Relaxed structures from a DFT study of AlSb (F-43m) with C on 1.56% of the Sb sites (2.7×10²⁰ cm⁻³); periodic array of neutral dopants, at the undoped r2SCAN+rVV10 lattice

They can include metastable forms, forms that only their symmetry keeps from distorting, and reference structures, such as a clean host or a free molecule. Many lattices were held, and may come from another functional.

A doped cell (64 Al, 1 C and 63 Sb atoms), relaxed in r2SCAN on the undoped crystal's lattice:
128
Lattice="0 12.3163 12.3163 12.3163 0 12.3163 12.3163 12.3163 0" pbc="T T T"
Sb 1.51 1.427 1.427
Sb 10.889 10.806 1.427
Sb 4.614 4.612 1.535
Sb 7.704 7.702 1.535
Al 0.017 3.025 3.025
Al 9.292 12.3 3.025
Al 6.157 3.078 3.078
Al 3.078 6.153 3.085
Al 9.238 6.159 3.078
Al 6.164 9.238 3.085
Sb 4.614 1.535 4.612
Sb 1.521 4.619 4.619
Sb 7.698 4.619 4.619
Sb 4.614 7.702 4.625
Sb 10.782 7.702 4.612
Sb 7.698 10.796 4.619
Sb 13.856 10.777 4.595
Sb 10.781 13.852 4.61
Al 15.389 9.244 6.149
Al 12.323 12.31 6.149
Al 3.078 3.085 6.153
Al 9.238 3.078 6.159
Al 0.017 6.212 6.212
Al 6.157 6.159 6.159
Al 3.084 9.232 6.197
Al 9.232 9.238 6.153
Al 6.104 12.3 6.212
Al 9.238 15.395 6.159
Sb 7.704 1.535 7.702
Sb 4.614 4.625 7.702
Sb 10.782 4.612 7.702
Sb 7.691 7.702 7.702
Sb 13.857 7.696 7.696
Sb 10.775 10.778 7.696
Sb 16.937 10.776 7.696
Sb 7.689 13.852 7.702
Sb 13.855 13.858 7.696
Sb 10.781 16.944 7.702
Sb 1.51 7.81 7.81
Sb 4.506 10.806 7.81
Al 6.164 3.085 9.238
Al 15.389 6.149 9.244
Al 3.084 6.197 9.232
Al 9.232 6.153 9.238
Al 6.12 9.232 9.232
Al 12.315 9.235 9.235
Al 18.484 9.244 9.244
Al 9.228 12.31 9.244
Al 15.397 12.318 9.235
Al 12.323 15.405 9.244
Al 6.104 15.341 9.254
Al 9.292 18.529 9.254
Al 0.358 9.595 9.595
Al 2.721 11.958 9.595
Sb 4.506 13.744 10.747
Sb 10.889 20.126 10.747
Sb 10.889 1.427 10.806
Sb 7.698 4.619 10.796
Sb 13.856 4.595 10.777
Sb 10.775 7.696 10.778
Sb 16.937 7.696 10.776
Sb 4.506 7.81 10.806
C 1.54 10.777 10.777
Sb 7.674 10.777 10.777
Sb 13.856 10.777 10.777
Sb 20.038 10.777 10.777
Sb 10.775 13.858 10.776
Sb 16.937 13.858 10.778
Sb 7.698 16.935 10.758
Sb 13.856 16.959 10.777
Al 2.721 9.595 11.958
Al 0.358 11.958 11.958
Al 9.292 3.025 12.3
Al 12.323 6.149 12.31
Al 6.104 6.212 12.3
Al 9.228 9.244 12.31
Al 15.397 9.235 12.318
Al 6.12 12.321 12.321
Al 12.315 12.318 12.318
Al 18.484 12.31 12.31
Al 3.084 15.357 12.321
Al 9.232 15.401 12.316
Al 15.389 15.405 12.31
Al 6.164 18.469 12.316
Al 12.311 18.513 12.321
Al 9.276 21.548 12.321
Sb 4.506 10.747 13.744
Sb 13.885 20.126 13.744
Sb 10.781 4.61 13.852
Sb 7.689 7.702 13.852
Sb 13.855 7.696 13.858
Sb 10.775 10.776 13.858
Sb 16.937 10.778 13.858
Sb 7.691 13.851 13.851
Sb 13.857 13.858 13.858
Sb 20.023 13.852 13.852
Sb 10.782 16.942 13.851
Sb 16.931 16.944 13.852
Al 6.104 9.254 15.341
Al 15.379 18.529 15.341
Al 9.238 6.159 15.395
Al 12.323 9.244 15.405
Al 3.084 12.321 15.357
Al 9.232 12.316 15.401
Al 15.389 12.31 15.405
Al 12.317 15.401 15.401
Al 18.474 15.395 15.395
Al 12.311 21.548 15.357
Sb 10.781 7.702 16.944
Sb 7.698 10.758 16.935
Sb 10.782 13.851 16.942
Sb 16.931 13.852 16.944
Sb 13.875 16.935 16.935
Sb 20.014 16.935 16.935
Sb 16.931 20.018 16.926
Sb 13.856 10.777 16.959
Al 9.292 9.254 18.529
Al 6.164 12.316 18.469
Al 12.311 12.321 18.513
Al 15.379 15.341 18.529
Al 12.317 18.469 18.469
Al 18.474 18.475 18.475
Sb 16.931 16.926 20.018
Sb 20.023 20.018 20.018
Sb 10.889 10.747 20.126
Sb 13.885 13.744 20.126
Al 9.276 12.321 21.548
Al 12.311 15.357 21.548
